ordered MgS0.6Se0.4(11-20) slab [R3m], 8.2 Å film
functional: hybrid DFT (HSE06)
CBM depth below vacuum: 3.0 eV

palladium diselenide(100) slab [Pa-3], 9.3 Å film
functional: DFT (PBE)
WF: 4.9 eV
measured: PdSe2 (puckered pentagonal layered, Pbca): work function = 4.88 eV (film, 20 layers, Kelvin probe force microscopy)

fcc titanium, N_i⁰ defect, 27-atom cell, from the pure elements
functional: revTPSS
remark: doubtful: it includes the strain energy of another functional's geometry
energy of formation: -4.0 eV

KSn2SiP3 [Pmc2_1]
functional: PET-OMAD-S (machine-learned potential)
volume per atom: 26 Å3/atom

ordered ZnS0.5Se0.5 [P3m1], V_S⁰ defect (site 1 of 2), 32-atom cell, from the pure elements
functional: MACE-MPA-0+D3(BJ) (machine-learned potential)
energy of formation: 4.0 eV

Ge2Si(11-20) slab [P3m1], 4.0 Å film, hydrogen-capped
functional: DFT (r2SCAN)
calculated electronic band gap: 2.4 eV

ordered AlTa0.5Nb0.5O4 [P2]
functional: DFT (PBEsol)
remark: doubtful: it includes the strain energy of another functional's geometry
formation energy per atom: -3.0 eV atom⁻¹

ordered Ge1.5SnSi0.5N4 [Pm]
functional: PET-OMat-S (machine-learned potential)
modulus of rigidity (Hill average): 65.38 GPa
isotropic Young's modulus in the Voigt–Reuss–Hill (VRH) scheme: 171.5 GPa
ω_max(Γ) of the simulation cell: 901.0 cm-1
mixing energy relative to Ge3Si3N8 and Ge3Sn3N8 in the Pm structure: 13.63 meV atom⁻¹
ν (Hill average): 0.312
empirically estimated Vickers hardness: 9.872 GPa

TiFeCl6 [R3], freestanding sheet, 1 layer
functional: DFT (LDA)
largest local magnetic moment (spin contribution): 3.536 μ_B

Ta2TiC3(001) slab [Immm], 18.8 Å film
functional: DFT (LDA)
WF: 4.4 eV

ordered Mg0.5Zn0.5O [P3m1]
functional: HSE06@PBE
calculated largest Eg near the Fermi energy: 3.494 eV
calculated energy of the lowest unoccupied state relative to the highest occupied state: 3.494 eV
measured: Mg0.5Zn0.5O (alloy, P63mc): band gap = 4.5 eV (film)

Mo2Cr(110) slab [I4/mmm], 4.3 Å film
functional: DFT (r2SCAN)
remark: doubtful
WF: 4.5 eV

Y2ScInN4 [Cm], Ba substituting for Y (site 2 of 2), 25% Ba
functional: DFT (r2SCAN)
lattice parameter along the a axis: 11.30 Å
unit-cell parameter b: 3.380 Å
c-axis length: 6.047 Å
average distance from the dopant site to its 6 nearest neighbors: 2.635 Å
volume change per atom: 7.196 %

NiCu2(010) slab [Immm], 3.6 Å film
functional: DFT (PBEsol)
remark: doubtful: it includes the strain energy of another functional's geometry
surface energy γ: 2.4 J/m^2

Li6LaYBi4 [P2/m], Sb_Bi defect (next to 2 La, 7 Li and 1 Y), 1 in 8
functional: rSCAN
remark: doubtful: it includes the strain energy of another functional's geometry
substitutional energy: -0.5 eV

A15 trichromium silicide, Ga_Si defect, 1 in 8
functional: DFT (PBEsol)
substitutional energy: 1.3 eV

pentalithium aluminate(010) slab [Pmmn], 12.8 Å film
functional: DFT (r2SCAN)
ionization potential: 5.0 eV

Si3C [P-4m2], P_Si defect (next to 2 C), 1 in 24
functional: DFT (r2SCAN)
remark: doubtful: it includes the strain energy of another functional's geometry
substitutional energy: 0.7 eV

GeSb2Se2Te2 [R3m], V_Te⁰ defect (6-fold site), 28-atom cell, from the pure elements
functional: DFT (r2SCAN)
remark: doubtful: it includes the strain energy of another functional's geometry
energy of formation: 1.6 eV

ordered Zr0.5Ti0.5GeSi(110) slab [F222], 6.6 Å film
functional: DFT (PBEsol)
WF: 4.8 eV

VCoCu [I4mm]
functional: DFT (PBE)
formation energy per atom: 0.0 eV atom⁻¹

Hf2NbTi2C5 [Imm2]
functional: MACE-MPA-0 (machine-learned potential)
lowest ω_opt(Γ) (< 0 if imaginary): 131.9 cm-1

MnAuSb [F-43m], Co_Mn defect, 25% Co
functional: DFT (PBEsol)
remark: not the ground state
density of states within about 0.4 eV of the Fermi energy: 0.774 states/eV per atom
spin polarisation near the Fermi level: -61.83 %
net spin magnetisation per cell: 15.31 μ_B
largest local magnetic moment (spin contribution): 4.058 μ_B

Al2GaNb3N8 [Pm]
functional: SevenNet-l3i5 (machine-learned potential)
transverse sound velocity vt of the polycrystalline aggregate: 2.935 km/s
Debye characteristic temperature from elastic data: 407.7 K

B2 MgAg [Pm-3m], Cd_Mg defect, 1 in 16
functional: DFT (PBE)
substitutional energy: 0.3 eV

ordered Sc0.5Ga0.5N [P3m1]
functional: DFT (PBEsol)
lattice parameter along the a axis: 3.358 Å
c-axis length: 5.222 Å
density: 4.645 g cm⁻³
average nearest-neighbor distance: 1.984 Å
separation of the closest pair of atoms: 1.946 Å

ordered ZrCoP0.5Sb0.5(11-20) slab [R3m], 8.3 Å film
functional: DFT (PBEsol)
remark: doubtful: it includes the strain energy of another functional's geometry
surface energy γ: 2.0 J/m^2

SnMgO2 [P21/m], (010) surface, 5.3 Å film
functional: HSE06@PBE
calculated direct band gap: 2.393 eV

MoGeSi(110) slab [C2/m], 6.0 Å film
functional: DFT (PBEsol)
surface energy γ: 2.2 J/m^2

NiAs-type NiTe [P63/mmc], neutral Te-on-Ni antisite, under +0.5% of biaxial strain in the (0001) plane, 32-atom cell, Te-rich
functional: DFT (PBEsol)
energy of formation: 2.7 eV

ordered MoS0.75SeTe0.25 [Pm], As_Se defect (site 4 of 4), 1 in 8
functional: r2SCAN+rVV10
remark: doubtful: it includes the strain energy of another functional's geometry
substitutional energy: 1.5 eV

Mg2AgZn [Fm-3m]
functional: DFT (PBE)
lattice parameter along the a axis: 6.640 Å